PBE+D3(BJ) predicts that TiPtTe₄ [P2/m] has a lattice constant a of 5.816 Å, a lattice constant b of 3.916 Å, a lattice constant c of 6.704 Å, a density of 8.194 g/cm³, a mean distance to the nearest neighbour of 2.723 Å and a β of the conventional cell of 90.55 °.
PBE predicts that rock-salt yttrium(III) nitride has a lattice constant a of 4.896 Å, a density of 5.823 g/cm³, a mean distance to the nearest neighbour of 2.448 Å, a shortest distance from N to its first shell of neighbours of 2.448 Å and a longest distance from N to its first shell of neighbours of 2.448 Å. Experiment gives it a = 4.894 Å (powder) and a density of 5.87 g/cm³ (cubic).
PBE predicts that ZrMoMn [Amm2] has a largest spin moment on one atom of 1.340 μB.
LDA gives Co₂GeSi [P2₁] (+1.5% shear, axes [001] and [010]) an energy relative to the unstrained cell of 0.889 meV/atom and a shear stress of 1.719 GPa.
PBEsol gives V6AlSb [Pm-3] a volume of 14.2 Å³/atom.
MACE-MPA-0 (machine-learned potential) predicts that Ti₂Ge₂TeO [P4mm] has a formation energy of -0.73 eV/atom.
PET-OMat-S (machine-learned potential) gives SnSi5 [P3m1] a shear modulus (Hill average) of 47.51 GPa, a Young's modulus (Hill average) of 117.3 GPa, an elastic constant C11 of 142.2 GPa, an elastic constant C12 of 40.72 GPa, an elastic constant C13 of 35.00 GPa and an elastic constant C33 of 156.8 GPa.
PBEsol predicts that ZrAl3-type Pd₃Tl (biaxially strained by +1.5% in the (110) plane) has an energy relative to the unstrained cell of 4.556 meV/atom and a mean in-plane stress, positive in tension of 3.022 GPa.
PBEsol gives diindium trioxide [Pnma] (remark: doubtful: it includes the strain energy of another functional's geometry) a formation energy of -1.41 eV/atom. In the lab, In2O3 (bixbyite, Ia-3) shows a formation enthalpy of -926 kJ/mol.
r2SCAN gives HgZn₂STe₂ [P3m1] an elastic constant C44 of 18.49 GPa, a Poisson's ratio (Hill average) of 0.328, a longitudinal speed of sound in a polycrystal of 3.481 km/s, a transverse speed of sound in a polycrystal of 1.760 km/s and an elastic Debye temperature of 194.7 K.
PBEsol gives Fe₃CoPtNi [P4mm] a formation energy of 0.01 eV/atom.
PET-MAD-S 1.6 (machine-learned potential) gives ZrPtS₂Te₂ [Cm] a formation energy of -0.88 eV/atom.
PBEsol predicts that Ni₈GeSi₇ [Pm] (biaxially strained by +1% in the (100) plane) has a volume of 12.1 Å³/atom.
r2SCAN predicts that rutile TiO2 [P42/mnm] (+1.5% uniaxial strain along [001], other dimensions held) (remark: doubtful: it includes the strain energy of another functional's geometry) has an energy relative to the unstrained cell of 0.932 meV/atom.
PET-MAD-S 1.6+D3(BJ) (machine-learned potential) gives CuAu-type InGaAs₂ a bulk modulus of 60 GPa.
LDA gives SnSi₂Ge₃ [P3m1] (-0.5% strain applied along the [0001] axis) a calculated band gap of 0.00 eV.
PBE+D3(BJ) predicts that α-hafnium nitride bromide (P = 8 GPa) has a static dielectric constant of 15.0.
PBE predicts that a 2D sheet of cadmium monoxide has a work function of 4.37 eV.
r²SCAN+rVV10 predicts that SnVS4 [P-3m1] has a density of states within about 0.4 eV of the Fermi level of 0.249 states/eV per atom, a spin polarisation near the Fermi level of 29.27 % and a largest spin moment on one atom of 1.240 μB.
PBE gives ZrVCl₆ [Fm3̄m] (at the lattice parameters of ZrTaCl₆) a largest spin moment on one atom of 2.621 μB.
MACE-MPA-0+D3(BJ) (machine-learned potential) predicts that Mg₂GaAl₃O₈ [Cm] has a bulk modulus of 177 GPa.
WC gives beta′-ZnAg [Pm3̄m] a density of states within about 0.2 eV of the Fermi level of 0.236 states/eV per atom, a mean Fermi velocity of 14.35 10⁵ m/s, a shear modulus (Hill average) of 32.62 GPa, a Young's modulus (Hill average) of 90.10 GPa, an elastic constant C11 of 133.9 GPa and an elastic constant C12 of 122.7 GPa. Measurements on ZnAg (Pm-3m) find a C11 of 101.9 GPa (ultrasonic pulse-echo data of Matsuo 1980).
r2SCAN predicts that LaIr₃Ge₂ [P6/mmm] (-1.5% strain applied along the [11̄00] axis) has a density of states within about 0.2 eV of the Fermi level of 0.322 states/eV per atom, an energy relative to the unstrained cell of 3.490 meV/atom and a uniaxial stress, positive in tension of -4.296 GPa.
PBE predicts that Zr4Mo5Fe3 [C2/m] (+2% uniaxial strain along [010], other dimensions held) has a density of states within about 0.4 eV of the Fermi level of 0.969 states/eV per atom, a spin polarisation near the Fermi level of 8.21 %, a largest spin moment on one atom of 1.791 μB, an energy relative to the unstrained cell of 5.110 meV/atom and a uniaxial stress, positive in tension of 4.850 GPa.
PBE+D3(BJ) predicts that 1T-HfSe2 [P-3m1] has a lowest optical phonon at the zone centre (negative if imaginary) of 97.17 cm⁻¹.
PBE0@PBE predicts that WMo3SeTe7 [P3m1] (-0.75% biaxial strain in the (0001) plane) has a calculated band gap of 1.64 eV.
PBEsol gives Nb₃VO₈ [Cmmm] (remark: not the ground state; doubtful) a volume of 11.3 Å³/atom.
MACE-MPA-0 (machine-learned potential) gives Mo3Pt [Pm-3m] (remark: without LO-TO splitting) a highest zone-center phonon of 147 cm-1.
HSE06@PBE gives CdZnPt₂F₁₂ [P1̄] (biaxially strained by -3% in the (001) plane) a calculated band gap of 4.10 eV.
PBEsol gives Zn₄GeBr₄ [P4̄3m] a volume of 26.4 Å³/atom.
GW (G0W0@PBE) gives MoSeTe [P6₃mc] (biaxially strained by +1% in the (0001) plane) a calculated band gap of 0.87 eV.
r2SCAN gives In₃P₂As [P3m1] (biaxially strained by -0.5% in the (0001) plane) a calculated smallest direct gap of 0.630 eV.